Simulation summary

Crystal  Space group  lab value  Functional  Result
Nb$_2$CCl$_2$  P$\bar{3}$m1  -  r²SCAN+rVV10, from the Fermi surface  ⟨ħω_p⟩ 3.38 eV
Li4PdPt3  P-6m2  -  optB86b-vdW  calculated electronic band gap 0.00 eV
Mg$_3$OsH$_8$  C2  -  r2SCAN  formation energy -0.32 eV per atom
vanadyl arsenate  C2/c  -  r²SCAN+rVV10  formation energy -1.87 eV per atom
PuCo$_6$Ni$_6$B$_6$  R$\bar{3}$m  -  PBEsol  average linear CTE at 300 K from full quasi-harmonic PBEsol calculations 7.9 ppm/K; fraction of the positive contribution to thermal expansion canceled by modes with negative Grüneisen parameters at 300 K (PBEsol) 0.0 %
Zr3Os  Fm-3m  -  PBE  formation energy -0.15 eV per atom
potassium tribromide  R$\bar{3}$m  -  HSE06+D3  net magnetic moment μ 0.00 μ_B/atom
K2NbO3(OH)  P1  -  r2SCAN  net magnetic moment μ 0.00 μ_B/atom
BaSrZnWO$_6$  F$\bar{4}$3m  BaSrZnWO6 (Fm-3m): band gap = 3.5 eV (powder, 295 K, diffuse reflectance)  HSE06  calculated lowest direct bandgap 4.60 eV
PrB$_2$C$_2$  P4/mbm  -  r²SCAN+rVV10  formation energy -0.50 eV per atom
InCrTe$_3$  R3c  -  HSE06  calculated electronic band gap 0.00 eV
RbCu$_4$PoS$_2$  P4/mmm  -  r2SCAN  smallest principal value of the phonon-limited resistivity tensor at 300 K 38.14 μΩ cm; resistivity anisotropy ρ$_{max}$/ρ$_{min}$ 21.99; phonon contribution to the resistivity at 77 K (Ziman formula, r2SCAN meta-GGA) 12.46 μΩ cm; temperature coefficient of resistivity (TCR) due to electron-phonon scattering at 300 K, calculated with r2SCAN 0.34 % per K; τ$_{Drude}$ (300 K, r2SCAN) 10.4 fs; r2SCAN plasma frequency 2.90 eV
ordered Mg$_{0.25}$Cd$_{0.75}$O  Pmn2$_1$  -  HSE06  mean atomic volume 15.1 Å^3/atom
potassium tellurite  P6$_3$  -  HSE06  calculated electronic band gap 5.07 eV
Li$_2$CS$_3$  C2/c  -  r2SCAN  formation energy -0.58 eV per atom
Rb2NiTe2  Immm  -  r2SCAN  static k value 9.5